At the PBE+D3(BJ) level, NbMoS2Se2 in P3m1 shows an a of 3.286 Å and a c-axis lattice parameter of 12.26 Å.

At the PBE level, LiMg₂Pt in R3̄m, rhombohedral (under +2% of biaxial strain in the (111) plane) shows an a of 4.633 Å and a c-axis lattice parameter of 11.03 Å.

At the PBE level, KCaCO₃F in P6̄m2, hexagonal shows an a of 5.151 Å and a c-axis lattice parameter of 4.497 Å. Experimentally, KCaCO3F (P-6m2) has a = 5.101, c = 4.455 Å (295 K, diffraction).

At the PBE level, tetragonal WB shows an a of 3.143 Å, a c-axis lattice parameter of 16.98 Å, a mass density of 15.41 g/cm3, a mean NN distance of 2.111 Å and a shortest interatomic distance d_min of 1.894 Å. In the lab, WB (I41/amd) shows a = 3.1, c = 17 Å (tetragonal) and a density of 15.74 g/cm³ (δ, tetragonal).

At the PBE+D3(BJ) level, TiS₂ in P3̄m1, trigonal shows an a of 3.360 Å, a c-axis lattice parameter of 5.499 Å, a mass density of 3.459 g/cm3, a mean NN distance of 2.410 Å and an average spacing between adjacent layers of 5.499 Å. In experiments on it, a = 3.407, c = 5.689 Å and the density is 3.27 g/cm³ (C6).

According to PBEsol, Cu substituting for Mg (site 1 of 2) in MgZn2O3 in Cm (1 in 6) has an a of 11.74 Å, a lattice parameter b of 3.259 Å, a c-axis lattice parameter of 7.633 Å, a ⟨dNN⟩ (dopant site, 4-fold coordination) of 1.981 Å and a volumetric strain based on volume per atom of -0.144 %.

According to PBE, In₃Ga₂AlP₆ in P3m1, trigonal has an a of 4.052 Å and a c-axis lattice parameter of 19.91 Å.

According to PBE, Si substituting for Sb (next to 3 Ga and 1 In) in GaInSb2 in P3m1 (25% Si) has an a of 4.361 Å, a c-axis lattice parameter of 7.442 Å, a ⟨dNN⟩ (dopant site, 4-fold coordination) of 2.576 Å and a volumetric strain based on volume per atom of -7.122 %.

According to PBEsol, a boron atom occupying a silicon lattice site in WSiC₂ in R3m, rhombohedral (1 in 7) has an a of 3.068 Å, a c-axis lattice parameter of 16.82 Å, a ⟨dNN⟩ (dopant site, 4-fold coordination) of 1.885 Å and a volumetric strain based on volume per atom of -0.936 %.

At the PBEsol level, a sulfur atom occupying a bromine lattice site in NaTiNBr in R3m, rhombohedral (25% S) shows an a of 3.274 Å, a c-axis lattice parameter of 19.73 Å, a ⟨dNN⟩ (dopant site, 15-fold coordination) of 3.036 Å and a volumetric strain based on volume per atom of -3.458 %.

According to PBE, LiB₂C₄ in Cmmm, orthorhombic has an a of 4.575 Å, a lattice parameter b of 7.866 Å and a c-axis lattice parameter of 3.700 Å.

At the PBEsol level, CsYO₂ in P6₃/mmc, hexagonal shows an a of 3.506 Å and a c-axis lattice parameter of 13.49 Å.

According to PBEsol, ZrNb3 in Cmmm has an a of 3.299 Å, a lattice parameter b of 4.783 Å, a c-axis lattice parameter of 9.371 Å, a mass density of 8.309 g/cm3, a mean NN distance of 2.795 Å and a shortest interatomic distance d_min of 2.758 Å.

According to PBEsol, Na9Sb2P in C2/m has an a of 8.940 Å, a lattice parameter b of 15.57 Å and a c-axis lattice parameter of 5.155 Å.

At the PBE level, As substituting for C (3-fold site) in NbSiC2 in R3m (1 in 14) shows an a of 3.248 Å, a c-axis lattice parameter of 16.96 Å, a ⟨dNN⟩ (dopant site, 3-fold coordination) of 2.355 Å and a volumetric strain based on volume per atom of 4.114 %.

According to PBE, rock-salt SiC has an a of 4.056 Å, a mass density of 3.991 g/cm3, a mean NN distance of 2.028 Å and an average distance d_avg from Si to the 6 nearest atoms of 2.028 Å. Experimentally, SiC (moissanite (hexagonal), P63mc) has a density of 3.2 g/cm³.

At the PBE level, CuAl2-type Ta₂Ni shows an a of 6.233 Å, a c-axis lattice parameter of 4.860 Å, a mass density of 14.80 g/cm3, a mean NN distance of 2.571 Å and an average distance d_avg from Ni to the 10 nearest atoms of 2.600 Å. When it is measured, a = 6.216, c = 4.872 Å (diffraction).

According to PBEsol, Zn₅SeTe₄ in I4̄, tetragonal has an a of 9.457 Å, a c-axis lattice parameter of 5.982 Å, a mass density of 5.688 g/cm3, a mean NN distance of 2.538 Å and a shortest interatomic distance d_min of 2.459 Å.

According to LDA, an isolated sheet of Mo₃S₄Se₂ has an a of 3.161 Å, a lattice parameter b of 16.41 Å and a vertical height h between the lowest and highest atoms of 3.269 Å.

According to PBE+D3(BJ), HfTiN₂Cl₂ in P2₁/m, monoclinic has an a of 8.025 Å, a lattice parameter b of 3.374 Å, a c-axis lattice parameter of 8.867 Å, a mass density of 5.032 g/cm3, a mean NN distance of 2.187 Å and a β angle of the conventional unit cell of 116.6 degrees.

According to PBE, an indium atom occupying an iridium lattice site in TiIrO₄ in Cmmm, orthorhombic (1 in 4) has an a of 6.562 Å, a lattice parameter b of 6.590 Å, a c-axis lattice parameter of 3.100 Å, a ⟨dNN⟩ (dopant site, 6-fold coordination) of 2.142 Å and a volumetric strain based on volume per atom of 2.368 %.

According to PBEsol, InGaPAs in Cm, monoclinic has an a of 7.045 Å, a lattice parameter b of 4.068 Å, a c-axis lattice parameter of 7.110 Å, a mass density of 5.014 g/cm3, a mean NN distance of 2.469 Å and an average distance d_avg from Ga to the 4 nearest atoms of 2.448 Å.

According to PBE, ScCoSn in Fmmm, orthorhombic has an a of 5.489 Å, a lattice parameter b of 8.630 Å, a c-axis lattice parameter of 9.129 Å, a mass density of 6.838 g/cm3, a mean NN distance of 2.687 Å and an average distance d_avg from Sn to the 4 nearest atoms of 2.667 Å.

At the r2SCAN level, an antimony atom occupying a germanium lattice site (site 3 of 3) in SiGe in C2/m, monoclinic (5.56% Sb) shows an a of 17.17 Å, a lattice parameter b of 3.933 Å, a c-axis lattice parameter of 7.887 Å, a ⟨dNN⟩ (dopant site, 4-fold coordination) of 2.593 Å and a volumetric strain based on volume per atom of 1.176 %.